Simulation summary

According to DFT (r2SCAN), LaScO3 (R-3, No. 148) has a calculated band gap of 4.48 eV. In the lab, LaScO3 (Pnma) shows a band gap of 6.0 eV (onset of optical conductivity).
At the DFT (r2SCAN) level, CsIrS2 (R3m, No. 160) shows a density of 7.170 g/cm³, a mean distance to the nearest neighbour of 2.652 Å, a lattice constant a of 3.748 Å, a lattice constant c of 22.23 Å and a mean distance from the Cs site to its 16 nearest neighbours of 3.705 Å.